DFT results

formula	symmetry	system	functional	calculated band gap [eV]	expt.
LuNaPo2	R-3m	-	DD-PBE0	1.7	-
Sc2AlN3	Immm	-1.5% uniaxial strain along [001]	HLE17	1.0	-
Co2CaSiGe	Fmm2	-	r²SCAN	0.0	-
alpha-ThSi2-type LaGe2	-	under uniaxial strain of +1.5% in the [001] direction	GGA-PBEsol	0.0	unstrained LaGe2 (ThSi2 type (tI12), I41/amd): band gap 0 eV (a metal, no gap)
skippenite (Bi2Se2Te)	-	-0.75% (0001) biaxial strain	LDA (VWN)	0.6	unstrained Bi2Se2Te (alloy, R-3m): band gap 0.25 eV (ARPES at 10-80 K)
CsRbNa2Se2	P4mm	-	rSCAN	2.5	-
CdPb6Se7	I4/mmm	+0.5% (110) biaxial strain	AM05	0.6	-
Al3BNP3	Cm	under 6 GPa pressure	GGA-PBEsol	0.0	-
PbZnAg2S4	I-4	-1.5% (001) biaxial strain	GGA-PBEsol	0.0	-
BeZn2Te3	Imm2	-	GLLB-SC	2.8	-
Pt2Ti2GeSi	R3m	under uniaxial strain of -1.5% in the [0001] direction	TASK	1.2	-
HfNa2Rb2S4	C222	-	HSE	3.7	-
SnZrCa2N4	P2/m	under 4 GPa pressure	evGW0@PBEsol	2.2	-
Y3RuAu2	P4/mmm	-	HSE	0.0	-
4H-SiC	-	+0.5% (10-10) biaxial strain	HSE	3.1	unstrained SiC (4H, P63mc): band gap 3.2 eV (298 K)
Pb2AuNi	P-3m1	(10-10) plane strained biaxially by -3.6%, remaining dimensions unchanged	HSE	0.0	-